Simulation summary

Q: What does GGA-PBEsol give for Rh2O3(II)-type In$_{2}$O$_{3}$ (+0.75% uniaxial strain along [010])?
A: The mean atomic volume is 12.4 Å³/atom.
Experimentally, unstrained In2O3 (R-3c) has a volume of 12.61 Å³/atom (diffraction).